Simulation summary

| compound | space group | case | functional | remark | result | experiment |
|---|---|---|---|---|---|---|
| orthorhombic Ca₂PdCuAl₄ | Amm2, orthorhombic | - | HSE06 | - | calculated bandgap energy 0.00 eV | - |
| monoclinic SrCa₂Ni₃Si₆ | C2/m, monoclinic | - | r2SCAN | - | atomic volume 17.9 Å³/atom | - |
| cubic Fr₂AgGaF₆ | Fm3̄m, cubic | +1.5% (111) biaxial strain | HSE03 | - | atomic volume 18.6 Å³/atom | - |
| hexagonal YScCTe | P6̄m2, hexagonal | - | MS1 | - | E_form -0.94 eV/atom | - |
| triclinic Nb₂O₂IBr₃ | P1, triclinic | [010] axis strained uniaxially by +2% | optB88-vdW | - | calculated bandgap energy 0.57 eV | - |
| rhombohedral Ge₃Sn₃C₂ | R3m, rhombohedral | - | optB88-vdW | - | D(E) averaged from about 0.2 eV below to about 0.2 eV above E_F 0.195 states/eV per atom | - |
| monoclinic Hf₂Ta₃VC₄ | C2, monoclinic | - | PET-MAD-S 1.6 (machine-learned potential) | - | bulk modulus B 207 GPa | - |
| rhombohedral Cd₂SSe | R3m, rhombohedral | +3% biaxial strain parallel to (0001), zero out-of-plane strain | r2SCAN | - | average nearest-neighbour interatomic distance 2.622 Å; smallest first-neighbour distance of sulfur 2.582 Å; longest center-to-vertex distance in the S coordination polyhedron 2.637 Å | - |
| As2SSe2 | R-3m | +3% biaxial strain in the (0001) plane | B1WC | - | calculated bandgap energy 0.72 eV | unstrained As2SSe2 (amorphous): optical gap 1.62 eV (298 K, photon energy where absorption coefficient is about 8 cm-1, optical transmission) |
| rhombohedral Ir₂Cu₂Pd | R3̄m, rhombohedral | - | r2SCAN+rVV10 | - | calculated bandgap energy 0.00 eV | - |
| monoclinic Na₂TlInBr₄ | P2/m, monoclinic | - | mTASK | - | calculated direct band gap 4.809 eV | - |
| cubic Fe₃PdC | Pm3̄m, cubic | - | MS-PBEl | - | magnetic moment per atom 1.70 Bohr magnetons per atom | - |
| rhombohedral Ge₇Si | R3m, rhombohedral | - | HSE06 | - | E_form 0.01 eV/atom | - |
| monoclinic In₂Ga₂SbAs₃ | Cm, monoclinic | - | r2SCAN+SOC | - | atomic volume 27.0 Å³/atom | - |
| monoclinic Pb₂SeS | C2/m, monoclinic | - | r2SCANh+SOC | - | calculated direct band gap 0.451 eV | PbS0.5Se0.5 (alloy, Fm-3m): band gap 0.33 eV (300 K) |
| monoclinic Cs₂TeBr₄I₂ | C2/m, monoclinic | - | LDA | doubtful | average electron effective mass 0.35 m_e | - |